Simulation summary

With DFT (PBEsol), we obtain for the (010) surface of Hf2TiMoC4 [C2/m] (7.9 Å film) a surface formation energy of 3.41 J/m^2.

With WC, we obtain for c-Si a computed electronic band gap of 0.53 eV. Experimentally, Si (Fd-3m) has a band gap of 1.1 eV (bulk).

Calculations on the (10-10) wurtzite BP surface [P63mc] (13.8 Å film) with HSE06@PBE yield an IP of 5.34 eV.

Calculations on a neutral missing N atom (v_N) (next to 1 Sc and 5 Y) in Sc3Y2N5 [I4/mmm] (50-atom cell, from the pure elements) with PET-OMat-S+D3(BJ) (machine-learned potential) yield an E_form of 3.46 eV.

Calculations on As substituting for O in β-TaNO [P21/c] (1 in 8) with DFT (PBE) yield a unit-cell edge length a of 5.072 angstrom, a b of 5.190 angstrom, a c of 5.250 angstrom, an average distance from the dopant site to its 3 nearest neighbors of 2.353 angstrom and a relative change in volume per atom of 3.882 %.

Calculations on an O-on-N substitution (O_N) (site 3 of 4) in Ta5NbN6 [Pmm2] (1 in 12) with r2SCAN+rVV10 (remark: doubtful: it includes the strain energy of another functional's geometry) yield a ΔE_sub of -0.54 eV.

Calculations on the (100) Fe3PtNi2 surface [Cmmm] (7.3 Å film) with DFT (LDA) yield a N(E) within ~0.2 eV of E_F of 1.116 states/eV per atom, a spin polarization near the Fermi level of -68.39 % and a maximum local spin moment of 3.075 Bohr magnetons.

Calculations on Cl substituting for Se in PbSnSeTe [R3m] (25% Cl) with DFT (r2SCAN) yield a unit-cell edge length a of 4.515 angstrom, a c of 21.41 angstrom, an average distance from the dopant site to its 6 nearest neighbors of 3.153 angstrom and a relative change in volume per atom of 1.982 %.

With DFT (PBEsol), we obtain for a sheet of InS an electron affinity χ of 4.48 eV.

With PET-OMat-S (machine-learned potential), we obtain for the (100) Fe2PtPd surface [I4/mmm] (7.6 Å film) a surface formation energy of 2.01 J/m^2.

Calculations on a neutral missing Cs atom (v_Cs) in Cs2HfI6 [Fm-3m] (36-atom cell) with DFT (PBE) (remark: doubtful) yield a total spin magnetic moment of the cell of 0.916 Bohr magnetons.

Calculations on a neutral missing Sn atom (v_Sn) (site 3 of 3) in CdSn5O6 [Pmm2] (24-atom cell) with DFT (LDA) yield a N(E) within ~0.4 eV of E_F of 0.159 states/eV per atom.

Calculations on a neutral Ni-on-Al antisite defect (Ni_Al) in RhNiAl2 [P4/mmm] (32-atom cell) with DFT (PBE) yield a N(E) within ~0.4 eV of E_F of 0.453 states/eV per atom.

Calculations on FeIrAl2 [Fm-3m] with DFT (PBE) yield a maximum local spin moment of 0.296 Bohr magnetons.

Calculations on Cs2TiCl3Br3 [R3m] with DFT (PBEsol) yield a ΔH_f of -1.81 eV atom⁻¹.

With DFT (PBEsol), we obtain for Cl substituting for O (3-fold site) in SrAg4PbO4 [C2] (1 in 12) a ΔE_sub of 1.39 eV.

Calculations on the (110) Zr2CO surface [P4/mmm] (6.9 Å film) with DFT (PBE) yield a computed electronic band gap of 0.00 eV.

Calculations on Cd2Mg7ZnTe10 [Pm] with SevenNet-l3i5 (machine-learned potential) yield a mean atomic volume of 34.5 Å^3/atom.

Calculations on a neutral Co-on-B antisite defect (Co_B) in YCo3B2 [P6/mmm] (36-atom cell, from the pure elements) with MACE-MPA-0 (machine-learned potential) yield an E_form of 2.35 eV.

Calculations on the (100) InAl2SbAs2 surface [Imm2] (10.5 Å film) with hybrid DFT (HSE06) yield a computed minimum direct band gap of 1.547 eV.

Calculations on the (001) beta-PtI2 surface [P21/c] (13.4 Å film) with MACE-MPA-0+D3(BJ) (machine-learned potential) yield a surface formation energy of 0.62 J/m^2.

With DFT (PBEsol), we obtain for a neutral Nb-on-Sn antisite in A15 Nb3Sn [Pm-3n] (32-atom cell) (remark: doubtful: the average over energy may be far from the value at the Fermi level itself, and can even change the other way) a N(E) within ~0.4 eV of E_F of 0.980 states/eV per atom.

With MS2, we obtain for MgGeO3 ilmenite a computed electronic band gap of 4.42 eV. Experiment gives MgGeO3 (Pbca) an optical gap of 5.68 eV (polycrystal, 295 K, diffuse reflectance).

With DFT (PBEsol), we obtain for a W-on-Ti substitution (W_Ti) in TiNbCN [P3m1] (1 in 9) a N(E) within ~0.4 eV of E_F of 0.340 states/eV per atom.

With MACE-MPA-0 (machine-learned potential), we obtain for the (001) surface of CdO [Fm-3m] (16.5 Å film) a surface formation energy of 0.51 J/m^2. In the lab, CdO (Fm-3m) shows a mean surface energy of 0.5 J/m² (rough surface enthalpy from heat of dissolution of powder, heat of solution calorimetry).

Calculations on SnSi2GeO8 [P-1] with DFT (PBEsol) yield a polycrystalline longitudinal sound velocity of 8.854 km/s, a polycrystalline shear wave velocity of 5.112 km/s and a θ_D from elastic constants of 805.5 K.

Calculations on W3Re [Pm-3n] with SevenNet-0 (machine-learned potential) yield a mean atomic volume of 16.1 Å^3/atom.

Calculations on a neutral Y vacancy in Be2YN2Br [P-6m2] (24-atom cell, from the pure elements) with DFT (PBEsol) (remark: doubtful: it includes the strain energy of another functional's geometry) yield an E_form of 4.59 eV.

With r2SCAN+rVV10, we obtain for CaPbI4 [P2/m] a mean atomic volume of 41.4 Å^3/atom.

With DFT (PBE), we obtain for an Al-on-Zn substitution (Al_Zn) (site 2 of 2) in CdZn2Se3 [P3m1] (12.5% Al) a unit-cell edge length a of 4.182 angstrom, a c of 10.28 angstrom, an average distance from the dopant site to its 4 nearest neighbors of 2.489 angstrom and a relative change in volume per atom of 1.956 %.

Calculations on a sheet of Janus SnSSe [P3m1] (4 layers) with r2SCAN+D3(BJ) (remark: doubtful) yield an IP of 6.65 eV.

With DFT (PBEsol), we obtain for a neutral missing Cu atom (v_Cu) in Mg6CuSb [Amm2] (32-atom cell, from the pure elements) an E_form of 0.29 eV.